Task: estimate the PBEsol result for Co2GaRe [Fm-3m].
Answer: magnetization M 0.90 Bohr magnetons per atom

Q: What does PBEsol give for AlO4Ta [Cmc2_1] (ε_biax = +0.75% in the (001) plane)?
A: The maximum distance from Ta to its first-shell neighbors is 2.025 angstrom and the strain perpendicular to the (001) plane is -0.854 %.

Task: estimate the PET-OMat-S (machine-learned potential) result for ferroelectric LiTaO3 [R3c] (+1.6% uniaxial strain along [0001]).
Answer: average volume per atom 10.9 Å3/atom
Experiment gives unstrained LiTaO3 (R3c) a volume of 10.57 Å³/atom (293 K, diffraction).

Task: estimate the LAK result for an atomically thin sheet of BiSb3Te6 (+1% in-plane biaxial strain).
Answer: calculated band gap 0.92 eV

Task: estimate the PET-OMat-S (machine-learned potential) result for Cs4RhAuC4 [P-3m1].
Answer: E_f 0.11 eV/atom

Q: What does AM05 give for CaCu5-type Cu5La?
A: The average volume per atom is 15.2 Å3/atom.

Task: estimate the GW (G0W0@PBE) result for h-NSc.
Answer: calculated band gap 1.43 eV
Experimentally, NSc (Fm-3m) has a band gap of 0.9 eV.

Task: estimate the MACE-MPA-0 (machine-learned potential) result for Hf2O8VZr [Pmm2].
Answer: minimum optical phonon frequency ω_min at the Γ point (imaginary modes negative) -200.8 cm^-1

Task: estimate the PBE result for Be3CdS2Se2 [P3m1].
Answer: average volume per atom 18.6 Å3/atom

Q: What does LDA give for L12 Fe3Pt [Pm-3m] (remark: doubtful: the run may have ended in a false, metastable or unconverged electronic or spin state)?
A: The bulk elastic modulus is 34 GPa.

Q: What does PBE+D3(BJ) give for ordered In0.5Ga0.5Se [P-6m2]?
A: The E_f is -0.50 eV/atom.

Q: What does SevenNet-0 (machine-learned potential) give for WCoNiSi6 [I4mm] (at 6 GPa)?
A: The average volume per atom is 13.5 Å3/atom.

Q: What does LDA give for As2LiSn2 [R-3m]?
A: The E_f is -0.29 eV/atom.

Q: What does PBEsol give for O6TeZn3 [R3]?
A: The a-axis length is 5.204 angstrom, the lattice constant c is 13.79 angstrom, the crystal density is 6.463 g/cm^3, the mean nearest-neighbour distance is 1.969 angstrom, the shortest bond length from Te to its first coordination sphere is 1.941 angstrom and the maximum distance from Te to its first-shell neighbors is 1.966 angstrom.

Task: estimate the LDA result for VSnS2Se2 [P3m1] (+0.8% biaxial strain in the (0001) plane).
Answer: density of states N(E) averaged over approximately E_F ± 0.2 eV 0.450 states/eV per atom, spin polarisation near the Fermi level 84.11 % and maximum site-projected spin moment 1.441 Bohr magnetons

Q: What does LDA give for ordered Hf0.25Zr0.75Si [Pm]?
A: The density of states N(E) averaged over approximately E_F ± 0.2 eV is 0.255 states/eV per atom.

Task: estimate the HSEsol result for Bi4IKO6 [P6/mmm].
Answer: calculated band gap 3.06 eV

Task: estimate the PET-OMAD-S (machine-learned potential) result for PdSi [P6_3/mmc].
Answer: isotropic shear modulus μ (Hill approximation) 39.55 GPa, Young's modulus (Voigt–Reuss–Hill average) 109.5 GPa, ΔE relative to P213 17.00 meV/atom and isotropic Poisson ratio (VRH) 0.385

Task: estimate the LDA result for MgSb2 [P2_1/m].
Answer: density of states N(E) averaged over approximately E_F ± 0.4 eV 0.341 states/eV per atom

Task: estimate the PBEsol result for an atomically thin sheet of HfPtS4 (+0.5% in-plane biaxial strain).
Answer: ionisation energy 6.05 eV

Task: estimate the PBEsol result for AsBrFe2 [P-6m2].
Answer: calculated band gap 0.00 eV

Task: estimate the PBEsol result for Co2Li9Sr [P6/mmm].
Answer: spin polarisation near the Fermi level -40.87 % and maximum site-projected spin moment 1.312 Bohr magnetons

Q: What does LDA give for a sheet of GeSb2Te4 (remark: doubtful)?
A: The EA is 4.29 eV.

Q: What does PBE give for Ca2Si3C [R32]?
A: The density of states N(E) averaged over approximately E_F ± 0.4 eV is 0.290 states/eV per atom.